Benchmark for VS2 (P-3m1)

### Lattice constant a
| source | value | notes |
|---|---|---|
| rev-vdW-DF2 | 3.166 Å | calculated |
| PBE+D3(BJ) | 3.139 Å | calculated |
| measured | 3.29 Å | octahedral, metal-rich sample |
| measured | 3.23 Å | - |
| measured | 3.22 Å | - |

### Lattice constant c
| source | value | notes |
|---|---|---|
| rev-vdW-DF2 | 5.759 Å | calculated |
| PBE+D3(BJ) | 5.608 Å | calculated |
| measured | 5.66 Å | octahedral, metal-rich sample |
| measured | 5.75 Å | - |
| measured | 5.755 Å | octahedral coordination |
| measured | 5.709 Å | powder, 5 K, synchrotron X-ray diffraction |

### Highest zone-center phonon (calculated without LO-TO splitting)
| source | value | notes |
|---|---|---|
| r2SCAN+rVV10 | 449 cm⁻¹ | calculated |
| rVV10 | 414.4 cm⁻¹ | calculated |
| LDA | 450.5 cm⁻¹ | calculated |
| vdW-DF-cx | 437.8 cm⁻¹ | calculated |
| vdW-DF-C09 | 441.4 cm⁻¹ | calculated |
| rev-vdW-DF2 | 430.3 cm⁻¹ | calculated |
| PBE+D3(BJ) | 449.7 cm⁻¹ | calculated |
| measured | 390 cm⁻¹ | powder, 5 K, far-infrared absorption in a CsI pellet |